cesium silver bismuth chloride double perovskite (space group Fm-3m, #225) by r2SCAN0 → G_iso 10.4 GPa, polycrystalline Young's modulus E 27.7 GPa, polycrystalline Poisson's ratio ν 0.334, single-crystal elastic constant C11 46.0 GPa, single-crystal elastic constant C12 18.7 GPa, single-crystal elastic constant C13 18.7 GPa [measured: C11 42.8 GPa (single crystal, 293 K, Brillouin light scattering), C12 21.2 GPa (single crystal, 293 K, Brillouin light scattering)]
L12 FeNi3 by PBE+D3 → G_iso 107 GPa, polycrystalline Young's modulus E 274 GPa, polycrystalline Poisson's ratio ν 0.286, single-crystal elastic constant C11 302 GPa, single-crystal elastic constant C12 169 GPa, single-crystal elastic constant C13 169 GPa [measured: C11 246 GPa (298 K), C12 148 GPa (298 K)]
Be4Si2O7(OH)2 (space group Cmc21) by vdW-DF2 → G_iso 75.2 GPa, polycrystalline Young's modulus E 171 GPa, polycrystalline Poisson's ratio ν 0.137, single-crystal elastic constant C11 220 GPa, single-crystal elastic constant C12 17.6 GPa, single-crystal elastic constant C13 28.2 GPa
BaZnF4 (space group Cmc21) by rev-vdW-DF2 → G_iso 24.7 GPa, polycrystalline Young's modulus E 65.0 GPa, polycrystalline Poisson's ratio ν 0.313, single-crystal elastic constant C11 130 GPa, single-crystal elastic constant C12 44.0 GPa, single-crystal elastic constant C13 62.9 GPa
Ca3Al2Si3O12 (space group Ia-3d, #230) by r2SCAN+rVV10 → G_iso 110 GPa, polycrystalline Young's modulus E 274 GPa, polycrystalline Poisson's ratio ν 0.239, single-crystal elastic constant C11 333 GPa, single-crystal elastic constant C12 95.8 GPa, single-crystal elastic constant C13 95.8 GPa [measured: shear modulus 108.9 GPa (cubic garnet, single crystal, Brillouin spectroscopy), Poisson's ratio 0.234 (295 K, Voigt-Reuss-Hill average of measured elastic constants), C11 322 GPa (295 K, Brillouin scattering), C12 91.2 GPa (grossular, garnet, single crystal, 298 K, 99 mol% grossular)]
CeCu2Si2 (space group I4/mmm) by HSE → G_iso 79.1 GPa, polycrystalline Young's modulus E 191 GPa, polycrystalline Poisson's ratio ν 0.208, single-crystal elastic constant C11 205 GPa, single-crystal elastic constant C12 40.5 GPa, single-crystal elastic constant C13 74.1 GPa
CuSe3Br (space group Pmna, #53) by revPBE (remark: it relaxed far from the starting structure) → G_iso 6.45 GPa, polycrystalline Young's modulus E 16.6 GPa, polycrystalline Poisson's ratio ν 0.285, single-crystal elastic constant C11 56.7 GPa, single-crystal elastic constant C12 7.0 GPa, single-crystal elastic constant C13 11.1 GPa
magnesium indium sulfide (space group Imma, #74) by vdW-DF-cx → G_iso 25.2 GPa, polycrystalline Young's modulus E 67.7 GPa, polycrystalline Poisson's ratio ν 0.340
C15 ZrFe2 (space group Fd-3m) by revPBE → G_iso 72.3 GPa, polycrystalline Young's modulus E 185 GPa, polycrystalline Poisson's ratio ν 0.278, single-crystal elastic constant C11 216 GPa, single-crystal elastic constant C12 100 GPa, single-crystal elastic constant C13 100 GPa [measured: shear modulus 75.6 GPa (longitudinal and transverse sound velocities), Young's modulus 186 GPa (polycrystal, sound velocities), Poisson's ratio 0.26 (polycrystal, derived from the sound-velocity E and G of Okada et al.)]
Na (space group Im-3m) by GGA-PBE → G_iso 2.77 GPa, polycrystalline Young's modulus E 7.44 GPa, polycrystalline Poisson's ratio ν 0.342, single-crystal elastic constant C11 8.8 GPa, single-crystal elastic constant C12 7.3 GPa, single-crystal elastic constant C13 7.3 GPa [measured: shear modulus 2.53 GPa (bcc, 298 K), Young's modulus 6.8 GPa (bcc, 298 K), Poisson's ratio 0.342 (bcc), C11 7.3 GPa (300 K), C12 6.3 GPa (cubic, single crystal, 298 K, adiabatic)]
kagome CsTi3Bi5 by optB86b-vdW → G_iso 17.5 GPa, polycrystalline Young's modulus E 44.1 GPa, polycrystalline Poisson's ratio ν 0.260, single-crystal elastic constant C11 88.0 GPa, single-crystal elastic constant C12 37.2 GPa, single-crystal elastic constant C13 14.8 GPa
FeCr2O4 (space group Fd-3m) by HSE → G_iso 69.1 GPa, polycrystalline Young's modulus E 186 GPa, polycrystalline Poisson's ratio ν 0.343, single-crystal elastic constant C11 258 GPa, single-crystal elastic constant C12 166 GPa, single-crystal elastic constant C13 166 GPa [measured: shear modulus 104.9 GPa (chromite, spinel, single crystal, 298 K), C11 322.5 GPa (chromite, single crystal, 298 K), C12 143.7 GPa (chromite, single crystal, 298 K)]
Mg7Si4O14(OH)2 (space group C2) by r²SCAN → G_iso 96.3 GPa, polycrystalline Young's modulus E 237 GPa, polycrystalline Poisson's ratio ν 0.230
rock-salt tin telluride (space group Fm-3m, #225) by BLYP → G_iso 23.6 GPa, polycrystalline Young's modulus E 57.1 GPa, polycrystalline Poisson's ratio ν 0.210, single-crystal elastic constant C11 86.1 GPa, single-crystal elastic constant C12 6.2 GPa, single-crystal elastic constant C13 6.2 GPa [measured: shear modulus 20.8 GPa (isotropic average of measured elastic constants), Young's modulus 51.2 GPa (ultrasonic pulse echo), Poisson's ratio 0.267 (isotropic average of measured elastic constants), C11 112.5 GPa (298 K), C12 2.1 GPa (cubic, 293 K)]
B2 nitinol by HSE → G_iso 82.4 GPa, polycrystalline Young's modulus E 210 GPa, polycrystalline Poisson's ratio ν 0.273, single-crystal elastic constant C11 222 GPa, single-crystal elastic constant C12 120 GPa, single-crystal elastic constant C13 120 GPa [measured: Young's modulus 83 GPa (austenite, approximate), Poisson's ratio 0.33 (austenite), C11 180 GPa (B2), C12 150 GPa (B2); TiNi (phase not stated): shear modulus 27 GPa (parent (austenite) phase)]
YAB (YAl3(BO3)4) (space group R32) by rVV10 → G_iso 87.3 GPa, polycrystalline Young's modulus E 227 GPa, polycrystalline Poisson's ratio ν 0.299, single-crystal elastic constant C11 390 GPa, single-crystal elastic constant C12 185 GPa, single-crystal elastic constant C13 91.3 GPa [measured: C11 404.7 GPa (295 K, ultrasonic pulse-echo), C12 211.4 GPa (295 K, ultrasonic pulse-echo), C13 97.5 GPa (295 K, ultrasonic pulse-echo)]
antifluorite beryllium carbide by RPBE → G_iso 221 GPa, polycrystalline Young's modulus E 481 GPa, polycrystalline Poisson's ratio ν 0.0874, single-crystal elastic constant C11 555 GPa, single-crystal elastic constant C12 14.1 GPa, single-crystal elastic constant C13 14.1 GPa [measured: Young's modulus 314.4 GPa (CaF2 type), Poisson's ratio 0.1 (ceramic, 298 K, hot pressed, 92% dense, 90-96% pure)]
cesium manganese bromide (space group P6_3/mmc, #194) by HSEsol → G_iso 5.57 GPa, polycrystalline Young's modulus E 14.9 GPa, polycrystalline Poisson's ratio ν 0.332, single-crystal elastic constant C11 27.2 GPa, single-crystal elastic constant C12 9.2 GPa, single-crystal elastic constant C13 5.1 GPa
BaFeSi4O10 (space group P4/ncc, #130) by optB86b-vdW → G_iso 24.9 GPa, polycrystalline Young's modulus E 68.0 GPa, polycrystalline Poisson's ratio ν 0.366, single-crystal elastic constant C11 138 GPa, single-crystal elastic constant C12 94.4 GPa, single-crystal elastic constant C13 60.0 GPa
zinc-blende GaAs (space group F-43m) by revTPSS → G_iso 42.3 GPa, polycrystalline Young's modulus E 105 GPa, polycrystalline Poisson's ratio ν 0.239, single-crystal elastic constant C11 106 GPa, single-crystal elastic constant C12 47.2 GPa, single-crystal elastic constant C13 47.2 GPa [measured: shear modulus 46.6 GPa, Young's modulus 124 GPa, Poisson's ratio 0.244 (isotropic average of measured elastic constants), C11 118.1 GPa (zincblende, single crystal, pure), C12 56.6 GPa (zincblende)]
Be3Al2Si6O18 (space group P6/mcc) by r2SCAN0 → G_iso 83.0 GPa, polycrystalline Young's modulus E 218 GPa, polycrystalline Poisson's ratio ν 0.315, single-crystal elastic constant C11 329 GPa, single-crystal elastic constant C12 140 GPa, single-crystal elastic constant C13 131 GPa [measured: shear modulus 79.2 GPa (beryl, 298 K, isotropic average), Poisson's ratio 0.306 (beryl, single crystal, 298 K, sample of density 2.724 g/cm3, Hill average from single-crystal elastic constants, ultrasonic pulse), C11 297.1 GPa (beryl), C12 123.8 GPa (beryl, single crystal, 298 K), C13 118.5 GPa (hexagonal, single crystal, 298 K)]
orthorhombic lanthanum gallate by vdW-DF-cx → G_iso 82.0 GPa, polycrystalline Young's modulus E 212 GPa, polycrystalline Poisson's ratio ν 0.293, single-crystal elastic constant C11 261 GPa, single-crystal elastic constant C12 104 GPa, single-crystal elastic constant C13 114 GPa
B2 CoAl (space group Pm-3m) by LAK → G_iso 125 GPa, polycrystalline Young's modulus E 286 GPa, polycrystalline Poisson's ratio ν 0.142, single-crystal elastic constant C11 262 GPa, single-crystal elastic constant C12 68.7 GPa, single-crystal elastic constant C13 68.7 GPa [measured: Young's modulus 300 GPa]
powellite (calcium molybdate) by PBE+U → G_iso 33.9 GPa, polycrystalline Young's modulus E 87.9 GPa, polycrystalline Poisson's ratio ν 0.298, single-crystal elastic constant C11 129 GPa, single-crystal elastic constant C12 51.9 GPa, single-crystal elastic constant C13 45.8 GPa [measured: shear modulus 40 GPa (tetragonal, single crystal, 298 K, Hill average of single-crystal constants, adiabatic, ultrasonic pulse), Young's modulus 103 GPa, Poisson's ratio 0.29, C11 144 GPa (single crystal, 293 K), C12 64.8 GPa (single crystal, 293 K), C13 46.6 GPa (tetragonal, single crystal, 298 K)]